DFT results

trigonal Hf2SnS2Se4 (P3m1, #156), +3% biaxial strain in (0001), no Poisson relaxation by HISS => calculated electronic band gap 1.64 eV
rhombohedral Sr2BiSbO6 (R-3, #148), at p = 4 GPa by evGW0@r2SCAN => calculated electronic band gap 3.83 eV
orthorhombic ScV3N4 (Cmmm, #65) by HSE06 => calculated electronic band gap 0.00 eV
monoclinic Li5H4F (C2/m, #12) by PBEsol => calculated electronic band gap 3.88 eV
orthorhombic MgCd2Zn3Se6 (Pmm2, #25) by HSE06 => calculated electronic band gap 2.10 eV
rhombohedral CaScTeSe (R3m, #160), in the CaYTeSe lattice by PBEsol => calculated electronic band gap 0.00 eV
tetragonal CaNiGa6 (P4/mmm, #123) by BLYP => calculated electronic band gap 0.00 eV
hexagonal LiBaBi (P6_3/mmc, #194), in the LiBaSb lattice by SOGGA11-X => calculated electronic band gap 2.35 eV
monoclinic LuInTa2O8 (Cm, #8) by HSE06 => calculated electronic band gap 5.58 eV
Rb2K2BeP2 (R3m) by M05 => calculated electronic band gap 2.72 eV
rhombohedral tungsten disulfide, [11-20], [1-100] shear strain component = +1.2% by HSEsol => calculated electronic band gap 1.64 eV; vs measured: unstrained WS2 (3R, R3m): optical gap 2.07 eV
BaBiO3 (P-1) by LDA (remark: doubtful: the gap is so narrow that the bands may be crossed or inverted) => calculated electronic band gap 0.02 eV
ScRhZn4 (F-43m) by HSE06 => calculated electronic band gap 0.56 eV
cubic copper (Fm-3m, #225), [001], [110] shear strain component = +1.8% by WC => calculated electronic band gap 0.00 eV; vs measured: unstrained Cu (Fm-3m): band gap 0 eV (a metal, no gap)
AgVO3 (R-3c), on the lattice of AgTaO3 by PBEsol+DMFT => calculated electronic band gap 0.00 eV
Al6BAs7 (R3m) by HSE06 => calculated electronic band gap 1.03 eV
orthorhombic tin telluride (Pnma, #62), -3% biaxial strain in (100), no Poisson relaxation by HISS+SOC => calculated electronic band gap 0.00 eV; vs measured: unstrained SnTe (rock salt, Fm-3m): band gap 0.18 eV
tetragonal aluminum arsenate (I-4, #82), +3% biaxial strain in (001), no Poisson relaxation by DD-r2SCANH => calculated electronic band gap 9.36 eV
trigonal RbGaAsH (P3m1, #156) by evGW@r2SCAN => calculated electronic band gap 2.28 eV
rhombohedral MgCd2ZnTe4 (R3m, #160) by LDA => calculated electronic band gap 0.96 eV
tetragonal CuAlSnS4 (I-4, #82) by PBEsol => calculated electronic band gap 1.07 eV
tetragonal Ta3C2 (P4/mbm, #127) by AM05 => calculated electronic band gap 0.00 eV
tetragonal TiCo3Zn2 (P4/mmm, #123) by HSE06 => calculated electronic band gap 0.00 eV
Mn2FeOsSi8 (I4/mmm) by LAK => calculated electronic band gap 0.00 eV